crystal	symmetry	case	functional	remark	result	expt.
B19 TiPt (001) surface	-	19.3 Å thick film	r2SCAN	doubtful: it includes the strain energy of another functional's geometry	surface energy 1.89 J/m²	-
Ge2TeSe	Pmc21	sheet, 2 layers	GLLB-SC	doubtful: the cells may differ in a second way, such as a distortion that only some of them made, so their differences needn't come from the stated change	electron effective mass 0.18 electron masses	-
half-Heusler MnCoSb (110) surface	-	8.2 Å thick film	PBE	-	mean distance to the nearest neighbour 2.451 Å; distance between the film's outermost nuclei 6.537 Å; shortest distance between two atoms 2.318 Å	-
InGa2Al2As5	R3m, No. 160	-	PET-OMat-S (machine-learned potential)	-	lowest optical phonon at the zone centre (negative if imaginary) 37.49 cm⁻¹	-
Co3Cu2AgSn2	Pmm2, No. 25	-	PBEsol	-	volume 13.7 Å³ per atom	-
Al2Ga4P2As3Sb	Cm, No. 8	-	r2SCAN	-	mean distance from Ga to its 4 nearest neighbours 2.456 Å; mean distance from Al to its 4 nearest neighbours 2.471 Å	-
MgZnO2 (11-20) surface	P3m1, No. 156	6.6 Å thick film	HSE06@PBE	-	electron affinity 3.39 eV	-
CuP2 (copper diphosphide)	P21/c, No. 14	(001) face, 3.5 Å thick film	PBE+D3(BJ)	doubtful: it includes the strain energy of another functional's geometry	surface energy 1.28 J/m²	-
In2BAs3	P3m1, No. 156	-	PBE	-	formation energy 0.15 eV per atom	-
Sn2Si3Ge	Cm, No. 8	-	PBE	-	formation energy 0.10 eV per atom	-
Hf3S4 (001) surface	C2/m, No. 12	16.9 Å thick film	PBEsol	doubtful: the run may have ended in a false, metastable or unconverged electronic or spin state	work function 3.86 eV	-
PbZrO3	P4mm	-	PET-OMAD-S (machine-learned potential)	-	volume 14.4 Å³ per atom	PbZrO3 (Pbam): volume = 14.25 Å³/atom (300 K, diffraction)
ScTaB4	Pmmm	-	PBEsol	-	density of states within about 0.4 eV of the Fermi level 0.115 states/eV per atom; shear modulus (Hill average) 259.5 GPa; Young's modulus (Hill average) 586.1 GPa; Poisson's ratio (Hill average) 0.129	-
lonsdaleite (carbon)	P63/mmc, No. 194	(10-10) face, 4.4 Å thick hydrogen-passivated film	revPBE	-	calculated band gap 2.52 eV	bulk C (adamantine): band gap = 5.6 eV (300 K)
NbW2CN2	C2, No. 5	neutral native nitrogen interstitial, cell size N_atoms = 24	PBEsol	-	density of states within about 0.4 eV of the Fermi level 0.272 states/eV per atom	-
CdCoCl4	C2/m	sheet, 1 layer	rev-vdW-DF2	-	magnetic moment 0.50 μB per atom	-